Na2Te (space group Fm-3m) was studied in HSE06, where its electronic permittivity equals 3.91, its refractive index equals 1.98, its birefringence equals 0.000, its reflectance below the gap equals 0.108 and its electronic polarisability equals 11.2 Å³ per formula unit. Within HSE06, SrAl2Si2O8 (space group C2/c) is found to have an electronic permittivity of 2.45, a refractive index of 1.56, a birefringence of 0.011, a reflectance below the gap of 0.048 and an electronic polarisability of 13.7 Å³ per formula unit. In experiments on SrAl2Si2O8 (C2/c), the refractive index is 1.5871 (at 589 nm, greatest principal value, immersion). Ca2NiIrO6 (space group P21/c) was studied in HSE06, where its electronic permittivity equals 6.30, its refractive index equals 2.51, its birefringence equals 0.068, its reflectance below the gap equals 0.185 and its electronic polarisability equals 17.3 Å³ per formula unit. Rb2Zn3S4 (space group Ibam) was studied in r2SCAN, where its electronic permittivity equals 4.20, its ionic permittivity equals 4.93, its refractive index equals 2.05, its birefringence equals 0.172, its reflectance below the gap equals 0.119 and its electronic polarisability equals 26.6 Å³ per formula unit. AgMoF6 (space group P-1) was studied in HSE06, where its electronic permittivity equals 2.54, its refractive index equals 1.59, its birefringence equals 0.054, its reflectance below the gap equals 0.053 and its electronic polarisability equals 10.1 Å³ per formula unit. Within r2SCAN, pyrochlore Lu2Ti2O7 (remark: has imaginary modes) is found to have an electronic permittivity of 5.48, an ionic permittivity of 279, a refractive index of 2.34, a birefringence of 0.000, a reflectance below the gap of 0.161 and an electronic polarisability of 17.9 Å³ per formula unit. Ag2AlAsSe4 (space group I-4) was studied in HSE06, where its electronic permittivity equals 8.20, its refractive index equals 2.86, its birefringence equals 0.028, its reflectance below the gap equals 0.233 and its electronic polarisability equals 34.9 Å³ per formula unit. Mg2OS (space group Pmmn) was studied in HSE06, where its electronic permittivity equals 4.15, its refractive index equals 2.04, its birefringence equals 0.084, its reflectance below the gap equals 0.116 and its electronic polarisability equals 6.77 Å³ per formula unit. Within HSE06, MnTiWO6 (space group P-31c) is found to have an electronic permittivity of 5.17, a refractive index of 2.27, a birefringence of 0.351, a reflectance below the gap of 0.151 and an electronic polarisability of 14.2 Å³ per formula unit. NiGaCrO4 (space group P4122) was studied in HSE06, where its electronic permittivity equals 4.28, its refractive index equals 2.07, its birefringence equals 0.005, its reflectance below the gap equals 0.121 and its electronic polarisability equals 8.82 Å³ per formula unit. RbCu2TaTe4 (space group Ama2) was studied in HSE06, where its electronic permittivity equals 6.43, its refractive index equals 2.54, its birefringence equals 0.192, its reflectance below the gap equals 0.189 and its electronic polarisability equals 38.0 Å³ per formula unit. Within r2SCAN, PtSiS (space group Pca21) is found to have an electronic permittivity of 13.6, an ionic permittivity of 4.23, a refractive index of 3.68, a birefringence of 0.011, a reflectance below the gap of 0.328 and an electronic polarisability of 9.45 Å³ per formula unit. LaWBO6 (space group P21) was studied in r2SCAN, where its electronic permittivity equals 3.77, its ionic permittivity equals 9.90, its refractive index equals 1.94, its birefringence equals 0.048, its reflectance below the gap equals 0.103 and its electronic polarisability equals 13.2 Å³ per formula unit. Within r2SCAN and HSE06, double perovskite Ba2LuRuO6 is found to have an electronic permittivity of 5.12, an ionic permittivity of 19.9, a refractive index of 2.26, a birefringence of 0.000, a reflectance below the gap of 0.150 and an electronic polarisability of 19.6 Å³ per formula unit. MnSc2S4 (space group C2/m) was studied in HSE06, where its electronic permittivity equals 6.58, its refractive index equals 2.57, its birefringence equals 0.147, its reflectance below the gap equals 0.193 and its electronic polarisability equals 22.0 Å³ per formula unit. Within HSE06, CrTiF6 (space group C2/m) is found to have an electronic permittivity of 2.47, a refractive index of 1.57, a birefringence of 0.044, a reflectance below the gap of 0.049 and an electronic polarisability of 8.27 Å³ per formula unit. Within HSE06, Na6Pb3P4S16 (space group R3m) is found to have an electronic permittivity of 4.92, a refractive index of 2.22, a birefringence of 0.103, a reflectance below the gap of 0.143 and an electronic polarisability of 92.0 Å³ per formula unit. CdZn3S4 (space group P-43m) was studied in HSE06, where its electronic permittivity equals 5.17, its refractive index equals 2.27, its birefringence equals 0.000, its reflectance below the gap equals 0.151 and its electronic polarisability equals 23.2 Å³ per formula unit. Within r2SCAN, Mg3MoN4 (space group Pmn21) is found to have an electronic permittivity of 4.88, an ionic permittivity of 4.76, a refractive index of 2.21, a birefringence of 0.082, a reflectance below the gap of 0.142 and an electronic polarisability of 13.8 Å³ per formula unit. Ba3Sr4(BO3)3F5 (space group P63mc) was studied in r2SCAN (remark: has imaginary modes), where its electronic permittivity equals 2.85, its refractive index equals 1.69, its birefringence equals 0.034, its reflectance below the gap equals 0.066, its electronic polarisability equals 32.0 Å³ per formula unit and its highest polar longitudinal frequency equals 1321 cm-1. ferroelectric NaNO2 was studied in r2SCAN, where its electronic permittivity equals 2.19, its ionic permittivity equals 2.35, its refractive index equals 1.48, its birefringence equals 0.289, its reflectance below the gap equals 0.037 and its electronic polarisability equals 3.51 Å³ per formula unit. As measured, it has a refractive index of 1.354 (orthorhombic, at 589 nm, least principal value). Cu2MgSiS4 (space group Pmn21) was studied in r2SCAN, where its electronic permittivity equals 6.03, its ionic permittivity equals 2.01, its refractive index equals 2.45, its birefringence equals 0.081, its reflectance below the gap equals 0.177 and its electronic polarisability equals 22.3 Å³ per formula unit. Ag2AlCr2S6 (space group C2/m) was studied in HSE06, where its electronic permittivity equals 7.93, its refractive index equals 2.82, its birefringence equals 0.556, its reflectance below the gap equals 0.226 and its electronic polarisability equals 37.3 Å³ per formula unit. Within r2SCAN, LaPS (space group Pnma) is found to have an electronic permittivity of 9.21, an ionic permittivity of 7.58, a refractive index of 3.03, a birefringence of 0.221, a reflectance below the gap of 0.254 and an electronic polarisability of 12.3 Å³ per formula unit.